First-principles data

[PBE] HZO in P-4m2, biaxial ε∥ = -0.8%, (001) plane: lowest q = 0 optical phonon frequency ν_opt (minus sign if imaginary) = 75.63 1/cm, mean high-frequency relative permittivity = 5.246, static refractive index n(0) averaged over directions = 2.290, refractive index difference ne − no = -0.121
[LDA] MnNiS2 in R-3m (remark: doubtful): DOS within ~0.4 eV of EF = 0.733 states/eV per atom
[PBE] YLuTa2O8 in C2, biaxial ε∥ = +1.2%, (001) plane: direction-averaged hole mass mh (harmonic mean) = 1.861 m_0, strain energy per atom = 2.208 meV atom⁻¹, mean in-plane stress (negative in compression) = 2.483 GPa
[PBE] FeCo3 in Pm-3m: magnetic moment = 1.86 μ_B/atom
[PBEsol] La2CuZrS6 in Fm-3m: volume = 21.1 Å³/atom
[LDA] CaSrSn2O6 in P4/mmm (remark: without LO-TO splitting): highest phonon wavenumber at q = 0 (without LO–TO splitting) = 817 1/cm
[PBEsol] CaPbZrHfO6 in I-4, on the lattice of SrPbZrHfO6 (remark: doubtful): electron effective mass m* = 0.45 m_0
[MACE-MPA-0 (machine-learned potential)] GdGa2AlO6 in R3: compression modulus = 163 GPa
[WC] cubic lanthanum aluminate: calculated minimum direct energy gap = 3.530 eV [expt.: LaAlO3 (R-3c): band gap 5.6 eV (single crystal, optical measurement)]
[revTPSS] LuYZrTa in Pmm2, biaxial ε∥ = -2.25%, (001) plane: DOS within ~0.2 eV of EF = 1.186 states/eV per atom, Fermi velocity averaged over the Fermi surface = 2.369 10⁵ m/s
[PBEsol] YSc2AlN4 in Fmmm: volume = 11.4 Å³/atom
[LDA] InGa4N3As2 in R3m: DOS within ~0.2 eV of EF = 0.107 states/eV per atom
[SevenNet-0+D3(BJ) (machine-learned potential)] Sb2Te3 in R-3m: volume = 31.3 Å³/atom [expt.: volume 31.24 Å³/atom (diffraction)]
[PET-OMat-S (machine-learned potential)] V3NbC4 in Cmmm: volume = 9.7 Å³/atom
[SevenNet-l3i5 (machine-learned potential)] Ga3Al3P4As2 in Pmm2, -1% [010] uniaxial strain: volume = 21.6 Å³/atom
[PET-OMat-S (machine-learned potential)] V2NP in R-3m: compression modulus = 211 GPa
[PBE] In3GaN4 in P3m1, +2.4% biaxial strain in the (10-10) plane: volume = 15.5 Å³/atom
[PBE] AgTe3 in Im-3m (remark: doubtful): DOS within ~0.2 eV of EF = 0.415 states/eV per atom, Fermi velocity averaged over the Fermi surface = 8.083 10⁵ m/s
[PBE+U] Na2Cr3GaO8 in C2/c: magnetic moment = 0.50 μ_B/atom
[rSCAN] PbSiGe2 in Pmm2, at the lattice parameters of SnSiGe2 (remark: doubtful): DOS within ~0.2 eV of EF = 0.032 states/eV per atom
[PET-OMat-S (machine-learned potential)] Ga7P3Sb4 in Imm2: lowest q = 0 optical phonon frequency ν_opt (minus sign if imaginary) = 39.15 1/cm
[HSE06@PBE] Al4Te2SeS in P3m1, at 1 GPa: calculated minimum direct energy gap = 1.897 eV
[PBEsol] Cd2SSe in C2: volume = 26.5 Å³/atom
[B3LYP] TiSi2O6 in C2, -1% uniaxial strain along [010]: calculated minimum direct energy gap = 6.436 eV
[RPBE] SiGe7 in Pmm2: volume = 24.2 Å³/atom
[r²SCAN] Na6TiCr2F18 in P321: largest single-site spin moment (m_max) = 1.960 Bohr magnetons
[HSE06@PBE] In4Ga2P3As3 in Cm, biaxially strained by -1.5% in the (001) plane, cell otherwise fixed: calculated minimum direct energy gap = 1.129 eV
[r²SCAN] TiGeSi2O8 in P3m1, on the lattice of ZrGeSi2O8: average nearest-neighbor distance = 1.694 angstrom, mean bond length between the Ti site and its 4 nearest neighbours = 1.817 angstrom
[PBE] MoW4 in C2/m: mean bond length between the Mo site and its 8 nearest neighbours = 2.753 angstrom
[PET-OMAD-S (machine-learned potential)] β-cesium chloride: volume = 40.9 Å³/atom [expt.: volume 43.24 Å³/atom (diffraction)]
[r²SCAN] L12 TaIr3 in Pm-3m, +2.25% biaxial strain in the (001) plane, other dimensions held (remark: without LO-TO splitting): highest phonon wavenumber at q = 0 (without LO–TO splitting) = 161 1/cm
[PBEsol] Pb3Sn3WO12 in R3: formation enthalpy = -1.61 eV/atom